Computed values

1. Pnma SrRuO3(100) on F-43m SiGe(110): r2SCAN+rVV10 shortest distance across 1.65 Å, interface dipole -0.0619 eV
2. Co3Zr on amorphous ZrO2: DFT (r2SCAN) (remark: a learned potential made the glass) work function of the parted electrode 3.74 eV, unrelaxed work of separation 3.15 J/m²
3. Ba₂Nb₅O₉(001) [P4/mmm] on top of Sb₂Te₂Se(0001) [R-3m]: r2SCAN+rVV10 shortest distance across 3.27 Å, interface dipole -2.29 eV
4. MgMoN₂(10-10) [P6₃/mmc] on top of AgInS₂(103) [I-42d]: r2SCAN+rVV10 work of separation 1.36 J/m², shortest distance across 2.45 Å, interface dipole -1.46 eV
5. Er(0001) [P6₃/mmc] on top of HfO₂(101) [P4₂/nmc]: r2SCAN+rVV10 shortest distance across 2.13 Å, interface dipole -0.113 eV
6. F-43m GaSb(110) on P4/nmm Ba2OTe(001): r2SCAN+rVV10 work of separation 0.289 J/m², shortest distance across 2.73 Å, interface dipole 1.04 eV
7. monoclinic In₂Si₂O₇ (P2₁/c): DFT (r2SCAN) volume 11.9 Å³ per atom [expt.: In2Si2O7 (C2/m): volume = 11.89 Å³/atom (300 K, diffraction)]
8. I4/m Hf5Te4(110) on P4/nmm CaHI(001): r2SCAN+rVV10 (remark: this method failed a lab check: work of separation) work of separation 0.281 J/m²